DFT results

Q: What does LAK give for clinopyroxene calcium magnesium disilicate?
A: The theoretical VBM–CBM gap is 6.11 eV.

Experiment gives Pt3Lu (Pm-3m) a volume of 16.33 Å³/atom (diffraction).
Q: What does optB86b-vdW give for AuCu3-type Pt3Lu?
A: The mean atomic volume is 16.7 A^3/atom.

Experimentally, ZnHoCsTe3 (Cmcm) has a band gap of 2.12 eV (approximate value).
Q: What does HSE give for ZnHoCsTe3 (space group Cmcm, No. 63) (geometry: r2SCAN-rVV10) (remark: 4f levels left out)?
A: The theoretical VBM–CBM gap is 2.04 eV.

Experimentally, Mg(OH)2 (P-3m1) has a refractive index of 1.57 and a size of the birefringence of 0.021 (brucite, single crystal, at 589 nm, maximum birefringence).
Q: What does revPBE give for brucite Mg(OH)2 (space group P-3m1) (remark: of the electrons alone, at long wavelengths)?
A: The optical index n is 1.51 and the linear birefringence is 0.0267.

In the lab, CeFe4P12 (Im-3) shows a = 7.792 Å (filled skutterudite, X-ray diffraction).
Q: What does revTPSS give for filled skutterudite CeFe4P12 (space group Im-3)?
A: The a-axis length is 7.711 Å.

Q: What does vdW-DF3-opt2 give for Os2La (space group P63/mmc, No. 194)?
A: The formation energy is -0.07 eV per atom.

Measurements on TiB (Pnma) find a formation enthalpy of -38.3 kcal/mol (298 K, high-temperature equilibrium).
Task: estimate the RPBE result for FeB-type titanium monoboride.
Answer: formation energy -0.82 eV per atom

Task: estimate the rev-vdW-DF2 result for Nb2Rb3AsSe11 (space group Cc, No. 9).
Answer: formation energy -0.74 eV per atom